Calculations on RbCoCl3 (Pm-3m) with HSE06 yield a maximum atomic magnetic moment μ_max of 2.71 Bohr magnetons, a magnetization of 0.00 T and an energy advantage of parallel spin alignment over the best alternative arrangement of -27 meV per magnetic atom. Measurements on RbCoCl3 (P63/mmc) find an ordered moment of 3.19 μB (for Co, give or take 0.14, the moment's component along c, at 1.5 K, by neutron diffraction, on a powder).
Calculations on Sr2FeO3I (Cm) with r²SCAN+U yield a maximum atomic magnetic moment μ_max of 3.71 Bohr magnetons, a magnetization of 0.00 T and an energy advantage of parallel spin alignment over the best alternative arrangement of -62 meV per magnetic atom.
With r²SCAN+U, we obtain for NiO(OH) (P21/c) a maximum atomic magnetic moment μ_max of 1.12 Bohr magnetons, a magnetization of 0.39 T, a magnitude of the spin polarization at the Fermi level of 100 % and an energy advantage of parallel spin alignment over the best alternative arrangement of 43 meV per magnetic atom.
Calculations on ThCo2Si2 (I4/mmm) with r²SCAN yield a maximum atomic magnetic moment μ_max of 0.82 Bohr magnetons, a magnetization of 0.22 T and a magnitude of the spin polarization at the Fermi level of 12 %.
Calculations on InMo4S8 (F-43m) with r²SCAN yield a maximum atomic magnetic moment μ_max of 0.18 Bohr magnetons, a magnetization of 0.05 T and an energy advantage of parallel spin alignment over the best alternative arrangement of 1 meV per magnetic atom.
Calculations on Fe4Co3Al (R-3m) with r²SCAN yield a maximum atomic magnetic moment μ_max of 2.96 Bohr magnetons, a magnetization of 1.94 T, a magnitude of the spin polarization at the Fermi level of 2 % and an energy advantage of parallel spin alignment over the best alternative arrangement of 191 meV per magnetic atom.
With r²SCAN+U, we obtain for ZnCoCr4O8 (F-43m) a maximum atomic magnetic moment μ_max of 2.49 Bohr magnetons, a magnetization of 0.24 T and an energy advantage of parallel spin alignment over the best alternative arrangement of -37 meV per magnetic atom.
With r²SCAN, we obtain for Fe3Cr8S16 (I-42d) (remark: the magnetic order is undecided) a maximum atomic magnetic moment μ_max of 3.49 Bohr magnetons, a magnetization of 0.24 T and an energy advantage of parallel spin alignment over the best alternative arrangement of -113 meV per magnetic atom.
With r²SCAN, we obtain for B20 CoGe (remark: the magnetic order is undecided) a maximum atomic magnetic moment μ_max of 0.50 Bohr magnetons, a magnetization of 0.00 T, a magnitude of the spin polarization at the Fermi level of 0.0 % and an energy advantage of parallel spin alignment over the best alternative arrangement of -3 meV per magnetic atom.
Calculations on Y2Fe3Co (P63/mmc) with GGA-PBE yield a maximum atomic magnetic moment μ_max of 2.18 Bohr magnetons, a magnetization of 0.77 T, a magnitude of the spin polarization at the Fermi level of 18 % and an energy advantage of parallel spin alignment over the best alternative arrangement of 66 meV per magnetic atom.
Calculations on IrVF6 (Fm-3m) with r²SCAN (remark: the magnetic order is undecided) yield a maximum atomic magnetic moment μ_max of 1.54 Bohr magnetons and a magnetization of 0.19 T.
With HSE06, we obtain for BaPbCu2O4 (I4mm) a maximum atomic magnetic moment μ_max of 0.66 Bohr magnetons and a magnetization of 0.00 T.
With r²SCAN+U, we obtain for HoCrWO6 (Pna21) (remark: 4f moments left out) a maximum atomic magnetic moment μ_max of 2.38 Bohr magnetons, a magnetization of 0.00 T and an energy advantage of parallel spin alignment over the best alternative arrangement of -3 meV per magnetic atom. Measurements on it find an ordered moment of 8.7 μB (polar orthorhombic, ordered Cr/W, for Ho, 2 K, neutron powder diffraction).
Calculations on KNbOF3 (P4mm) with GGA-PBEsol yield a maximum atomic magnetic moment μ_max of 0.30 Bohr magnetons, a magnetization of 0.00 T and an energy advantage of parallel spin alignment over the best alternative arrangement of -90 meV per magnetic atom.
With r²SCAN, we obtain for Mn3AlN (Pm-3m) a maximum atomic magnetic moment μ_max of 2.90 Bohr magnetons, a magnetization of 0.00 T, a magnitude of the spin polarization at the Fermi level of 0.0 % and an energy advantage of parallel spin alignment over the best alternative arrangement of -68.8 meV per magnetic atom.
Calculations on Hg2Be2V2F13 (P-1) with r²SCAN+U (remark: the magnetic order is undecided) yield a maximum atomic magnetic moment μ_max of 1.39 Bohr magnetons, a magnetization of 0.06 T and an energy advantage of parallel spin alignment over the best alternative arrangement of 0.0 meV per magnetic atom.